Calculated properties

Calculations on alpha-GeTe (space group R3m, #160) with DFT (PBEsol) yield a Voigt–Reuss–Hill shear modulus of 34.44 GPa, a Hill-averaged Young's modulus of 82.35 GPa, an elastic constant C$_{11}$ of 108.5 GPa, an elastic constant C$_{12}$ of 18.53 GPa and an elastic constant C$_{13}$ of 26.47 GPa. In experiments on it, the shear modulus is 20 GPa (resonant ultrasound spectroscopy at room temperature) and the Young's modulus is 50.9 GPa (resonant ultrasound spectroscopy at room temperature).